Simulation summary

NaH (space group No. 216); r2SCAN; average volume per atom: 17.5 Å3/atom; vs experiment: NaH (Fm-3m): volume = 14.53 Å³/atom (diffraction)
Cs$_2$TlYCl$_6$ (space group No. 225); r2SCAN+rVV10; average volume per atom: 35.5 Å3/atom
LiY$_3$SiSe$_7$ (space group No. 173); r2SCAN+rVV10; average volume per atom: 22.7 Å3/atom
Bi(BF$_4$)F$_2$ (space group No. 1); r2SCAN+rVV10; average volume per atom: 12.7 Å3/atom
NaCu2VO4 (space group I-42m); r2SCAN; average volume per atom: 12.1 Å3/atom
InSnO$_3$F (space group No. 38); r2SCAN+rVV10; average volume per atom: 12.8 Å3/atom
ScBeAs (space group No. 194); r2SCAN; average volume per atom: 15.1 Å3/atom
Li3Pd2 (space group R-3m); PBEsol; average volume per atom: 13.3 Å3/atom
Ag$_7$Sb (space group No. 187); r2SCAN; average volume per atom: 18.3 Å3/atom
LiInP$_2$O$_7$ (space group No. 4); r2SCAN; average volume per atom: 12.6 Å3/atom
Cd$_3$(BO$_3$)As (space group No. 194); r2SCAN; average volume per atom: 15.1 Å3/atom
cubic BaNbO$_3$; PBE0; average volume per atom: 13.6 Å3/atom; vs experiment: volume = 13.18 Å³/atom (diffraction)
MgCdSn2P4 (space group I-4); r2SCAN+rVV10; average volume per atom: 25.0 Å3/atom
La$_3$Ga (space group No. 121); r2SCAN+rVV10; average volume per atom: 31.5 Å3/atom
Zn$_2$H$_4$C(CO$_3$)$_2$ (space group No. 8); PBEsol; average volume per atom: 9.8 Å3/atom
ordered Cs$_{0.4}$K$_{1.6}$UO$_4$ (space group No. 12); r2SCAN; average volume per atom: 18.3 Å3/atom
RbCdVSe$_4$ (space group No. 82); r2SCAN+rVV10; average volume per atom: 29.3 Å3/atom
CsSbI4 (space group Cmcm); r2SCAN; average volume per atom: 50.5 Å3/atom
BaZnSbF (space group P4/nmm); HSE06; average volume per atom: 24.4 Å3/atom; vs experiment: volume = 24.08 Å³/atom (293 K, diffraction)
Na$_2$MgNiAs$_2$ (space group No. 129); r2SCAN; average volume per atom: 20.3 Å3/atom
KVMoO6 (space group Cm); r2SCAN+rVV10; average volume per atom: 14.2 Å3/atom
SmNi2Sb2 (space group #129); r2SCAN; average volume per atom: 19.5 Å3/atom
TcRh (space group R-3m); PBEsol; average volume per atom: 13.7 Å3/atom
SrGe$_2$Se$_3$ (space group No. 164); r2SCAN+rVV10; average volume per atom: 24.9 Å3/atom
LuNiP (space group No. 187); PBE; average volume per atom: 16.2 Å3/atom
InGeTe$_3$ (space group No. 162); r2SCAN+rVV10; average volume per atom: 31.9 Å3/atom
ordered Zr$_{0.5}$Ti$_{0.5}$Os (space group No. 123); r2SCAN; average volume per atom: 16.1 Å3/atom
LaRuGe$_3$ (space group No. 107); PBEsol; average volume per atom: 19.4 Å3/atom
Rb$_4$Bi$_2$O$_5$ (space group No. 11); r2SCAN+rVV10; average volume per atom: 23.3 Å3/atom
TlBi (space group No. 221); r2SCAN; average volume per atom: 30.8 Å3/atom
In2ZrBr6 (space group Fm-3m); r2SCAN; average volume per atom: 32.9 Å3/atom
BaPtH2 (space group #123); r2SCAN; average volume per atom: 15.3 Å3/atom